| compound | symmetry | system | theory | remark | result | measured |
|---|---|---|---|---|---|---|
| Ge$_4$Si$_3$C | #8 | -3.6% (001) biaxial strain | PBEsol | - | mean density of states in a window of roughly ±0.2 eV centred on E$_F$ 0.145 states/eV per atom; E(ε) − E(0) 27.11 meV per atom; ⟨σ$_∥$⟩ (tension positive) -6.331 GPa | - |
| 1T-TaS2 | P-3m1 | at 2 GPa | LDA | - | mean density of states in a window of roughly ±0.2 eV centred on E$_F$ 0.431 states/eV per atom; average v$_F$ 6.041 10⁵ m/s | - |
| Hg$_2$Sb$_2$Te$_5$ | #164 | biaxially strained by +2% in the (0001) plane, cell otherwise fixed | PBE+D3(BJ) | doubtful | mean density of states in a window of roughly ±0.2 eV centred on E$_F$ 0.253 states/eV per atom; E(ε) − E(0) 7.970 meV per atom | - |
| InBSb$_2$ | #115 | - | LDA | - | mean density of states in a window of roughly ±0.2 eV centred on E$_F$ 0.107 states/eV per atom; isotropic shear modulus μ (Hill approximation) 31.97 GPa; Young's modulus (Voigt–Reuss–Hill average) 82.54 GPa; elastic modulus C$_{11}$ 104.5 GPa; elastic modulus C$_{12}$ 35.36 GPa; elastic modulus C$_{13}$ 49.89 GPa | - |
| SnGe7 | R3m | -1.5% biaxial strain in the (0001) plane | PBE | - | mean density of states in a window of roughly ±0.2 eV centred on E$_F$ 0.063 states/eV per atom; E(ε) − E(0) 4.872 meV per atom; ⟨σ$_∥$⟩ (tension positive) -2.127 GPa | - |
| Ta$_3$Nb$_3$Sb$_2$ | #25 | - | WC | doubtful | mean density of states in a window of roughly ±0.2 eV centred on E$_F$ 0.429 states/eV per atom | - |
| NbP | #187 | +1.5% (0001) biaxial strain | PBEsol | - | mean density of states in a window of roughly ±0.2 eV centred on E$_F$ 0.295 states/eV per atom; average v$_F$ 3.224 10⁵ m/s; E(ε) − E(0) 6.065 meV per atom; ⟨σ$_∥$⟩ (tension positive) 4.033 GPa | - |
| ScTe | #225 | fixed ScSe cell | LDA+SOC | - | mean density of states in a window of roughly ±0.2 eV centred on E$_F$ 0.503 states/eV per atom; average v$_F$ 7.356 10⁵ m/s | - |
| GeSi$_3$C$_4$ | #25 | at p = 2 GPa | LDA | - | mean density of states in a window of roughly ±0.2 eV centred on E$_F$ 0.180 states/eV per atom | - |
| CdCo$_2$O$_3$ | #156 | - | revPBE | not the ground state; doubtful | mean density of states in a window of roughly ±0.2 eV centred on E$_F$ 0.591 states/eV per atom; spin polarisation near the Fermi level -82.27 % | - |
| PtPdSi$_2$ | #26 | +2.4% (010) biaxial strain | r2SCAN | - | mean density of states in a window of roughly ±0.2 eV centred on E$_F$ 0.236 states/eV per atom; E(ε) − E(0) 13.12 meV per atom; ⟨σ$_∥$⟩ (tension positive) 5.570 GPa | - |
| Mn$_4$GaAlB$_4$ | #12 | - | LDA | - | mean density of states in a window of roughly ±0.2 eV centred on E$_F$ 0.689 states/eV per atom; spin polarisation near the Fermi level 21.73 %; highest spin magnetic moment among all atomic sites 0.323 μB | - |
| Li$_3$Au | #225 | - | PBEsol | - | mean density of states in a window of roughly ±0.2 eV centred on E$_F$ 0.328 states/eV per atom; average v$_F$ 7.235 10⁵ m/s; isotropic shear modulus μ (Hill approximation) 10.94 GPa; Young's modulus (Voigt–Reuss–Hill average) 29.91 GPa; elastic modulus C$_{11}$ 39.79 GPa; elastic modulus C$_{12}$ 36.41 GPa | - |
| CuIn$_2$ | #225 | - | LAK | - | mean density of states in a window of roughly ±0.2 eV centred on E$_F$ 0.345 states/eV per atom; average v$_F$ 12.74 10⁵ m/s | - |
| IrCoNiSi6 | I4mm | at 12 GPa | LDA | - | mean density of states in a window of roughly ±0.2 eV centred on E$_F$ 0.261 states/eV per atom | - |
| GeTe | #194 | - | optB88-vdW | doubtful | mean density of states in a window of roughly ±0.2 eV centred on E$_F$ 0.097 states/eV per atom | - |
| TiCu | #187 | - | WC | - | mean density of states in a window of roughly ±0.2 eV centred on E$_F$ 1.193 states/eV per atom; average v$_F$ 2.726 10⁵ m/s | - |
| HfZr2TaSi4 | Pmm2 | - | PBEsol | - | mean density of states in a window of roughly ±0.2 eV centred on E$_F$ 0.479 states/eV per atom | - |
| SrTiNi2As2 | R3m | - | PBE | - | mean density of states in a window of roughly ±0.2 eV centred on E$_F$ 0.333 states/eV per atom | - |
| Hf2Nb2CrN5 | R3m | -3% biaxial strain in the (0001) plane | PBEsol | - | mean density of states in a window of roughly ±0.2 eV centred on E$_F$ 0.319 states/eV per atom; highest spin magnetic moment among all atomic sites 2.127 μB; E(ε) − E(0) 30.83 meV per atom; ⟨σ$_∥$⟩ (tension positive) -16.20 GPa | - |
| Ga$_3$NPAs | #156 | - | PBEsol+SOC | - | mean density of states in a window of roughly ±0.2 eV centred on E$_F$ 0.085 states/eV per atom | - |
| Ta$_2$CrN$_3$ | #187 | at p = 4 GPa | LDA | - | mean density of states in a window of roughly ±0.2 eV centred on E$_F$ 0.447 states/eV per atom | - |
| BeSnCTe | R3m | - | rev-vdW-DF2 | - | mean density of states in a window of roughly ±0.2 eV centred on E$_F$ 0.565 states/eV per atom; average v$_F$ 7.066 10⁵ m/s | - |
| MgCuO2 | Pmn2_1, no. 31 | - | PBEsol | - | mean density of states in a window of roughly ±0.2 eV centred on E$_F$ 0.666 states/eV per atom; spin polarisation near the Fermi level -50.08 %; highest spin magnetic moment among all atomic sites 0.473 μB | - |
| PdAl2 | Fm-3m | - | TPSS | - | mean density of states in a window of roughly ±0.2 eV centred on E$_F$ 0.382 states/eV per atom; average v$_F$ 10.68 10⁵ m/s | - |
| delta2-MoN | - | uniaxial strain ε = +2.4% along [0001] | PBEsol | - | mean density of states in a window of roughly ±0.2 eV centred on E$_F$ 0.486 states/eV per atom; average v$_F$ 6.845 10⁵ m/s; E(ε) − E(0) 10.92 meV per atom; σ$_{uniaxial}$ (tensile > 0) 15.18 GPa | - |
| AlBNAs | #25 | - | LAK | - | mean density of states in a window of roughly ±0.2 eV centred on E$_F$ 0.185 states/eV per atom; average v$_F$ 8.642 10⁵ m/s | - |
| ZnN2 | I4/mmm | - | PBEsol | - | mean density of states in a window of roughly ±0.2 eV centred on E$_F$ 0.560 states/eV per atom; average v$_F$ 5.496 10⁵ m/s | - |
| Co$_7$Cu | #12 | uniaxial strain ε = +1% along [001] | vdW-DF-C09 | - | mean density of states in a window of roughly ±0.2 eV centred on E$_F$ 1.106 states/eV per atom; spin polarisation near the Fermi level -71.41 %; highest spin magnetic moment among all atomic sites 1.596 μB | - |
| SrAu5 | P6/mmm | +1.5% uniaxial strain along [0001] | PBE | - | mean density of states in a window of roughly ±0.2 eV centred on E$_F$ 0.320 states/eV per atom; E(ε) − E(0) 1.643 meV per atom; σ$_{uniaxial}$ (tensile > 0) 1.708 GPa | - |
| Rh | - | - | LAK | - | mean density of states in a window of roughly ±0.2 eV centred on E$_F$ 1.371 states/eV per atom; average v$_F$ 5.863 10⁵ m/s; isotropic shear modulus μ (Hill approximation) 134.8 GPa; Young's modulus (Voigt–Reuss–Hill average) 336.3 GPa; elastic modulus C$_{11}$ 359.3 GPa; elastic modulus C$_{12}$ 153.8 GPa | shear modulus 150 GPa (fcc), Young's modulus 378.54 GPa, C11 412.6 GPa (single crystal, 300 K), C12 193.5 GPa (single crystal, 300 K) |
| Ir | - | - | revTPSS | - | mean density of states in a window of roughly ±0.2 eV centred on E$_F$ 0.913 states/eV per atom; average v$_F$ 7.882 10⁵ m/s; directionally averaged bare plasma frequency 10.66 eV; directionally averaged resistivity–mean free path product 3.707 10⁻¹⁶ Ω m² | Ir (Fm-3m): product of resistivity and mean free path 3.8 10⁻¹⁶ Ω m² (film, 295 K, by Fuchs' model, Fuchs-Sondheimer fit of resistivity against thickness) |